Calculated properties

| Formula | Space group | Case | Theory | Remark | Result | lab value |
|---|---|---|---|---|---|---|
| layered hexagonal aluminium nitride | P63/mmc | ε = +2.4% along [0001], all other strain components zero | B3LYP | - | calculated direct band gap 4.896 eV | AlN (F-43m): smallest direct gap = 5.93 eV (film, spectroscopic ellipsometry) |
| Ge1 S3 Se3 Sn2 | P3m1 | - | LAK | - | calculated direct band gap 0.948 eV | - |
| Al2 S1 Se1 | - | atomically thin sheet | r²SCAN | - | me* 0.53 m₀ | - |
| Ba2 I2 S1 | Ibam | - | optB86b-vdW | - | me* 0.60 m₀ | - |
| Ca1 O6 Pb1 Zr2 | P4/mmm | - | optB88-vdW | doubtful | me* 0.73 m₀ | - |
| Ge3 Si7 | Cm | ε = -2.4% along [010], all other strain components zero | PBE | doubtful: the gap is so narrow that the bands may be inverted | hole effective mass mh* harmonically averaged over directions 0.182 m₀ | - |
| Be2 Pt1 Ru1 | P4/mmm | under an applied pressure of 6 GPa | PBEsol | - | lattice constant a 2.751 Å; c 5.573 Å; D_calc 12.37 g/cm³; average nearest-neighbor distance ⟨dNN⟩ 2.379 Å; shortest center-to-vertex distance in the Ru coordination polyhedron 2.365 Å; longest Ru–neighbour distance in the first coordination sphere 2.365 Å | - |
| Cd5 Se4 Te1 | I-4m2 | - | LDA | - | compression modulus 62 GPa | - |
| S3 Se1 W2 | P-3m1 | +2.4% equibiaxial strain in (0001), other strain components zero | PBE+D3(BJ) | - | average nearest-neighbor distance ⟨dNN⟩ 2.447 Å; shortest center-to-vertex distance in the Se coordination polyhedron 2.538 Å; longest Se–neighbour distance in the first coordination sphere 2.538 Å | - |
| N5 Nb3 Ti2 | P-6m2 | +1.6% equibiaxial strain in (0001), other strain components zero | MACE-MPA-0 (machine-learned potential) | - | elastic strain energy 12.97 meV atom⁻¹; average in-plane stress (σxx + σyy)/2 (tensile > 0) 11.90 GPa | - |
| HfZrO4 (hafnium zirconate) | Pban | (100) in-plane biaxial strain of +2% | PET-OMAD-S (machine-learned potential) | - | elastic strain energy 10.37 meV atom⁻¹; average in-plane stress (σxx + σyy)/2 (tensile > 0) 7.200 GPa | - |
| Na1 Sb1 Se1 Te1 | - | atomically thin sheet, uniaxial strain of -2.4% parallel to the shortest primitive vector | RPBE | - | CBM depth below vacuum 4.13 eV | - |
| PbSnGe2 | R3m | - | SevenNet-l3i5 (machine-learned potential) | - | compression modulus 48 GPa | - |
| Al2 O6 Sr1 Ti1 | R32 | under an applied pressure of 7.5 GPa | rSCAN | - | mean atomic volume 9.7 Å³/atom | - |
| TaNb2N3 | Amm2 | - | PBE | - | calculated E_gap 0.00 eV | - |
| Ge5 N8 Si1 | Pm | (010) in-plane biaxial strain of -2% | PBEsol | - | me* 0.31 m₀ | - |